DFT results

La3Sc2N5 [C2/m], +1.5% biaxial strain in the (001) plane | DFT-PBEsol | lattice constant a: 11.96 Å | lattice constant b: 3.520 Å | lattice constant c: 8.562 Å | density: 6.137 g/cm³ | mean distance to the nearest neighbour: 2.338 Å | shortest distance from Sc to its first shell of neighbours: 2.182 Å
cubic Sr3AsSb [Pm-3m, #221], under 1 GPa | DFT-PBEsol | lattice constant a: 5.700 Å | density: 4.121 g/cm³ | mean distance to the nearest neighbour: 3.086 Å | shortest distance from Sb to its first shell of neighbours: 4.030 Å | longest distance from Sb to its first shell of neighbours: 4.030 Å | change in volume: -2.915 %
tetragonal PdAuPb4 [I422, #97], +1.2% biaxial strain parallel to (001) | DFT (r2SCAN) | lattice constant a: 7.224 Å | lattice constant c: 5.799 Å | density: 12.43 g/cm³ | mean distance to the nearest neighbour: 3.016 Å | shortest distance from Pd to its first shell of neighbours: 2.899 Å | longest distance from Pd to its first shell of neighbours: 3.075 Å
NaFeF3 [Cmcm] | DFT-PBE | lattice constant a: 3.149 Å | lattice constant b: 10.44 Å | lattice constant c: 7.474 Å | density: 3.673 g/cm³ | mean distance to the nearest neighbour: 2.142 Å | shortest distance from Na to its first shell of neighbours: 2.333 Å; vs experiment: a = 3.138, b = 10.209, c = 7.459 Å (300 K, diffraction, on the paper's own axes)
orthorhombic LaZn2 [Imma, #74], +0.8% biaxial strain parallel to (001) | DFT (r2SCAN) | lattice constant a: 4.711 Å | lattice constant b: 7.683 Å | lattice constant c: 7.349 Å | density: 6.734 g/cm³ | mean distance to the nearest neighbour: 2.784 Å | shortest distance from La to its first shell of neighbours: 3.151 Å; vs experiment: LaZn2 (Imma): a = 4.689, b = 7.638, c = 7.593 Å (diffraction, on the paper's own axes)
tetragonal SrTi2PbO6 [P4/mmm, #123], under 2 GPa | DFT (r2SCAN) | lattice constant a: 3.912 Å | density: 6.743 g/cm³ | mean distance to the nearest neighbour: 2.114 Å | mean distance from the Ti site to its 6 nearest neighbours: 1.957 Å
orthorhombic MgZnSeTe [Pmm2, #25] | DFT-PBEsol | lattice constant a: 4.208 Å | lattice constant b: 4.279 Å | lattice constant c: 6.041 Å | density: 4.522 g/cm³ | mean distance to the nearest neighbour: 2.545 Å
Ti6Fe7Al16 [Immm] | DFT-PBE | lattice constant a: 8.359 Å | lattice constant b: 8.368 Å | lattice constant c: 11.85 Å
triclinic Be4I5Br3 [P1, #1], under 1 GPa | r2SCAN+D3(BJ) | lattice constant a: 6.723 Å | lattice constant b: 6.737 Å | lattice constant c: 8.114 Å | density: 4.279 g/cm³ | mean distance to the nearest neighbour: 2.278 Å | shortest distance from Be to its first shell of neighbours: 2.186 Å
In2GaTe2Se [Immm], -3% uniaxial strain along [010] | DFT (r2SCAN) | lattice constant a: 4.226 Å | lattice constant b: 5.925 Å | lattice constant c: 12.77 Å | density: 6.581 g/cm³ | mean distance to the nearest neighbour: 2.935 Å | shortest distance from Ga to its first shell of neighbours: 2.962 Å
Ca2CrSbO5 [Ima2] | PBE+U | lattice constant a: 16.72 Å | lattice constant b: 5.482 Å | lattice constant c: 5.404 Å
EuZn5Ga [P63/mmc] | PBE+U | lattice constant a: 5.360 Å | lattice constant c: 20.60 Å
hexagonal NiSe, +2% biaxial strain parallel to (0001) | DFT-PBEsol | lattice constant a: 3.725 Å | lattice constant c: 5.009 Å | density: 7.593 g/cm³ | mean distance to the nearest neighbour: 2.489 Å | shortest distance from Se to its first shell of neighbours: 2.489 Å | longest distance from Se to its first shell of neighbours: 2.489 Å; vs experiment: unstrained NiSe (hexagonal NiAs type, P63/mmc): a = 3.661, c = 5.356 Å (293 K, powder X-ray diffraction); unstrained NiSe (hexagonal, P63/mmc): density = 7.2 g/cm³ (298 K)
FeCoPtNi [Pmmm], +2% biaxial strain in the (001) plane | DFT-PBEsol | lattice constant a: 3.663 Å | lattice constant b: 3.687 Å | lattice constant c: 3.621 Å | density: 12.51 g/cm³ | mean distance to the nearest neighbour: 2.575 Å | shortest distance from Fe to its first shell of neighbours: 2.575 Å
trigonal Zn3S2Se [P3m1, #156], +4.5% biaxial strain parallel to (0001) | DFT (r2SCAN) | lattice constant a: 4.048 Å | lattice constant c: 18.50 Å | density: 4.291 g/cm³ | mean distance to the nearest neighbour: 2.374 Å | shortest distance from Se to its first shell of neighbours: 2.454 Å | longest distance from Se to its first shell of neighbours: 2.472 Å
MnO [R-3m] | DFT-PBEsol | lattice constant a: 3.146 Å | lattice constant c: 7.284 Å | density: 5.662 g/cm³ | mean distance to the nearest neighbour: 2.184 Å; vs experiment: a = 4.45 Å (NaCl type, rhombohedrally distorted); MnO (Fm-3m): density = 5.39 g/cm³ (single crystal, 298 K)